DFT results

At the DFT (PBEsol) level, Pb3BaS4 (space group #65) (+1.6% [010] uniaxial strain) shows a min. optical phonon freq. at Γ (imag. as negative) of -68.88 1/cm.
According to PBEsol+U, ZrLiRbF6 (space group #149) (using the RbLiTiF6 cell parameters) has a calculated minimum direct energy gap of 7.274 eV.
According to DFT (r2SCAN), In3GaAsBi3 (space group #160) has a mass density of 6.751 g cm⁻³, an average nearest-neighbor distance of 2.758 Å, a unit-cell parameter a of 4.593 Å, a lattice parameter c of 45.08 Å and a mean distance d_avg of the 4 nearest atoms from the Bi site of 2.847 Å.
At the vdW-DF3-opt1 level, AlZnAgS3 (space group #8) shows a volume of 20.4 Å³ per atom.
At the PET-MAD-S 1.6 (machine-learned potential) level, NiSn (space group P63/mmc) (remark: without LO-TO splitting) shows a highest-frequency Γ mode without LO–TO splitting of 257 1/cm.
According to DFT (r2SCAN), AgLi2PO4 (space group #121) has a calculated minimum direct energy gap of 3.691 eV.
At the DFT (r2SCAN) level, RbCuS (space group I4/mmm) shows a volume of 32.8 Å³ per atom.
At the GFN1-xTB (tight binding) level, h-BN (space group P63/mmc) (+1% uniaxial strain along [11-20], other dimensions held) shows a strain energy of 2.374 meV/atom and a longitudinal stress in uniaxial tension (+) or compression (−) of 8.088 GPa.
According to HISS, RhPtNiAl3 (space group P3m1) (-1.5% biaxial strain in the (0001) plane) has an average DOS within approximately ±0.2 eV of the Fermi level of 0.366 states/eV per atom.
At the hybrid DFT (HSE06) level, Al2PAs (space group #160) shows a calculated VBM–CBM gap of 2.07 eV.
According to DFT (PBEsol), Ba2ZnIn3 (space group Cm) has a B0 of 35 GPa.
At the DFT (PBEsol) level, Ni2Pt2W (space group #12) (remark: without LO-TO splitting) shows a highest-frequency Γ mode without LO–TO splitting of 225 1/cm.
In experiments on WS2 (R3m), the volume is 17.74 Å³/atom (diffraction). According to rVV10, 3R-WS2 (space group R3m) has a volume of 18.6 Å³ per atom.
At the TASK level, BiIn2SbS6 (space group #31) shows a calculated minimum direct energy gap of 2.561 eV.
According to DFT (r2SCAN), Zn2CdSeTe2 (space group #44) has a min. optical phonon freq. at Γ (imag. as negative) of 48.22 1/cm, a lattice thermal conductivity (κxx + κyy + κzz)/3 at room temperature of 7.183 W m⁻¹ K⁻¹ and an average κL at room temperature (isotopically pure) of 7.367 W m⁻¹ K⁻¹.
According to MACE-MPA-0 (machine-learned potential), NiAgBi4 (space group P4/mmm) has an elastic stiffness c44 of 5.65 GPa, a Poisson's ratio (Hill) of 0.411, a longitudinal wave speed cL in a polycrystal of 2.611 km s⁻¹, a transverse sound velocity vt of the polycrystalline aggregate of 1.013 km s⁻¹ and a Debye characteristic temperature from elastic data of 113.6 K.